Calculated properties

Crystal  Symmetry  Case  Theory  Remark  Result  experiment
dipotassium triselenide (K2Se3)  Cc  -  DFT-r2SCAN  -  lattice parameter a 7.680 Å; lattice constant b 10.51 Å; c lattice constant 7.674 Å  -
L10 NiFe(1 0 1)  -  10.3 Å slab  DFT-PBE  -  work function φ 4.9 eV  -
ordered Ta0.5Nb1.5Mo(11-20)  P-3m1  4.6 Å slab  DFT-PBEsol  -  work function φ 4.5 eV  -
Mn3Sn  P63/mmc  -  DFT-PBEsol  doubtful  mean density of states in a window of roughly ±0.2 eV centred on E_F 0.958 states/eV per atom; spin polarisation near the Fermi level 18.64 %  -
ordered Si0.5Ge0.25Sn0.25(11-20)  R3m  H-capped slab of thickness 6.1 Å  DFT-PBEsol  -  electron affinity χ 3.4 eV  -
NiIn2(1 0 1)  I4/mcm  6.3 Å slab  SevenNet-l3i5 (machine-learned potential)  -  E_surf 0.6 J m-2  -
MnCoPt3Ni3  P-4m2  neutral platinum-on-nickel antisite defect (next to 2 Co, 2 Mn, 2 Ni and 6 Pt), 32-atom supercell, referenced to the pure elements  DFT (LDA)  -  formation energy 0.1 eV  -
In3Ga3PAs5  R3  Si substituting for In (site 3 of 3), 1 in 12  DFT-PBEsol  doubtful  substitution energy E_sub 0.5 eV  -
GdGaO3  C2/m  (001) surface, 17.3 Å film  DFT-PBEsol  -  IP 5.3 eV  -
cubic Laves phase CaNi2  -  manganese atom occupying a nickel lattice site, 6.25% Mn substitution  DFT-PBEsol  -  lattice parameter a 7.105 Å; mean dopant-site bond length (CN = 6) 2.482 Å; relative change in volume per atom 1.361 %  -
Zn5SSe2Te2(11-20)  R3m  8.1 Å slab  AM05  -  IP 5.4 eV  -
MgZnO2  R-3m  (11-20) surface, 6.1 Å film  SevenNet-l3i5+D3(BJ) (machine-learned potential)  -  E_surf 2.1 J m-2  -
Ba2LaTaO6(0 1 0)  C2/m  9.1 Å slab  SevenNet-0 (machine-learned potential)  -  E_surf 1.0 J m-2  -
cubic zinc(II) sulfide(1 1 0)  -  3.8 Å slab  DFT-PBEsol  -  IP 6.1 eV  ionisation energy 7.5 eV ((110) face, photoemission)
Bi2Se(10-10)  P-3m1  3.6 Å slab  DFT-PBEsol  doubtful  mean density of states in a window of roughly ±0.2 eV centred on E_F 0.242 states/eV per atom  -
ordered In0.5Al0.5Sb(11-20)  R3m  6.7 Å slab  DFT (LDA)  -  IP 5.0 eV  -